DFT results

| formula | space group | system | theory | remark | result | lab value |
|---|---|---|---|---|---|---|
| Co$_{2}$Rh$_{3}$Ru | C2/m, monoclinic | +2.4% biaxial strain parallel to (001) | SevenNet-l3i5 (machine-learned potential) | - | volume per atom 14 Å³ per atom | - |
| PbGeCTe | R3m, rhombohedral | lattice fixed to that of PbGeCSe | DFT (LDA) | - | density of states within about 0.2 eV of the Fermi energy 0.230 states/eV per atom; mean Fermi velocity ⟨v$_{F}$⟩ 12.69 10⁵ m/s | - |
| beta-sodium thioantimonate | - | P = 0.5 GPa | PBEsol+D3(BJ) | - | effective mass of electrons 0.72 mₑ | - |
| GeZnSSe | Amm2, orthorhombic | - | DFT (LDA) | - | density of states within about 0.2 eV of the Fermi energy 0.326 states/eV per atom; mean Fermi velocity ⟨v$_{F}$⟩ 5.466 10⁵ m/s | - |
| SnVS$_{4}$ | P2/m, monoclinic | under uniaxial strain of +0.8% in the [001] direction | DFT-r2SCAN | - | density of states within about 0.2 eV of the Fermi energy 0.465 states/eV per atom; spin polarization near the Fermi level 72.14 %; highest spin magnetic moment among all atomic sites 1.199 μB | - |
| Al$_{3}$PAs$_{2}$ | Imm2, orthorhombic | - | GFN1-xTB (tight binding) | - | volume per atom 22 Å³ per atom | - |
| TiHf$_{2}$C$_{3}$ | P$\bar{3}$m1, trigonal | - | PET-OMAD-S (machine-learned potential) | - | modulus of rigidity (Hill average) 167.5 GPa; modulus of elasticity (Hill average) 404.3 GPa; elastic constant C$_{11}$ 449.1 GPa; elastic constant C$_{12}$ 118.5 GPa; elastic constant C$_{13}$ 126.8 GPa; elastic constant C$_{33}$ 424.2 GPa | - |
| Ti$_{2}$ZrHfSe$_{8}$ | Pmm2, orthorhombic | -1% biaxial strain parallel to (001) | DFT-PBE | doubtful: the average over energy may be far from the value at the Fermi level itself, and can even change the other way | density of states within about 0.4 eV of the Fermi energy 0.344 states/eV per atom | - |
| Ti4CN3 | Cmmm | +1.6% biaxial strain in the (010) plane | PET-OMat-S (machine-learned potential) | - | total energy per atom referenced to zero strain 8.442 meV per atom; ⟨σ$_{∥}$⟩ (tension positive) 8.297 GPa | - |
| BiFeSrBaO$_{6}$ | F$\bar{4}$3m, cubic | +1.2% biaxial strain parallel to (001) | DFT-PBEsol | not the ground state | net magnetic moment μ 0.3 μB/atom | - |
| W3VS7Se | P3m1 | +2% biaxial strain in the (0001) plane, other dimensions held | DFT-PBE | - | net magnetic moment μ 0.1 μB/atom | - |
| CrAl3O6 | R3 | - | DFT-r2SCAN | - | net magnetic moment μ 0.0 μB/atom | - |
| SrPbTi2O6 | Pmm2 | - | rSCAN | doubtful: it includes the strain energy of another functional's geometry | heat of formation -3.0 eV per atom | - |
| WC-type molybdenum mononitride | P$\bar{6}$m2, hexagonal | - | PBE+SOC | - | density of states within about 0.2 eV of the Fermi energy 0.571 states/eV per atom; mean Fermi velocity ⟨v$_{F}$⟩ 5.959 10⁵ m/s | - |
| Co3Ag2Cu | P3m1 | +1.6% biaxial strain in the (0001) plane | MACE-MPA-0 (machine-learned potential) | - | total energy per atom referenced to zero strain 6.129 meV per atom; ⟨σ$_{∥}$⟩ (tension positive) 4.268 GPa | - |
| alpha-germanium telluride | - | +1.6% biaxial strain parallel to (11$\bar{2}$0) | DFT-PBEsol | - | total energy per atom referenced to zero strain 3.693 meV per atom; ⟨σ$_{∥}$⟩ (tension positive) 1.415 GPa | - |
| wurtzite cadmium oxide | - | - | DFT-r2SCAN | - | elastic constant C$_{33}$ 92.76 GPa; elastic constant C$_{44}$ 19.00 GPa; ν$_{VRH}$ 0.429; longitudinal sound velocity v$_{l}$ (polycrystalline) 4.311 km s⁻¹; aggregate shear-wave velocity V$_{S}$ 1.519 km s⁻¹; θ$_{D}$^el 202.1 K | CdO (cubic, Fm-3m): Debye temperature = 415 K |
| MoW$_{3}$Se$_{12}$ | P4, tetragonal | - | DFT-r2SCAN | - | computed E$_{gap}$ 0.7 eV | - |
| TiSnPb$_{2}$O$_{6}$ | Pmm2, orthorhombic | - | DFT-r2SCAN | - | volume per atom 13 Å³ per atom | - |
| GeSi$_{2}$ | C2/m, monoclinic | - | GFN1-xTB (tight binding) | - | volume per atom 23 Å³ per atom | - |
| tellurium-I | - | - | DFT-PBEsol | - | elastic constant C$_{44}$ 48.78 GPa; ν$_{VRH}$ 0.234; longitudinal sound velocity v$_{l}$ (polycrystalline) 3.289 km s⁻¹; aggregate shear-wave velocity V$_{S}$ 1.938 km s⁻¹; θ$_{D}$^el 201.7 K | C44 = 31.4 GPa (trigonal, single crystal), Poisson's ratio = 0.33 (hexagonal), longitudinal speed of sound = 2610 m/s, or 2.61 km/s (hexagonal, 293 K), transverse speed of sound = 1.41 km/s (polycrystal, 98% dense, ultrasonic pulse-echo), Debye temperature = 153 K (low temperature limit) |
| GaAl3As4 | Pmm2 | - | DFT-PBE | - | volume per atom 24 Å³ per atom | - |
| wurtzite magnesium oxide | P6$_{3}$mc, hexagonal | +3% biaxial strain parallel to (11$\bar{2}$0) | DFT-PBE | - | effective mass of electrons 0.34 mₑ | - |
| C | Fd-3m | at 2 GPa | DFT-PBEsol | - | volume per atom 6 Å³ per atom | C (Fd-3m) at ambient pressure: volume = 5.67 Å³/atom (diffraction) |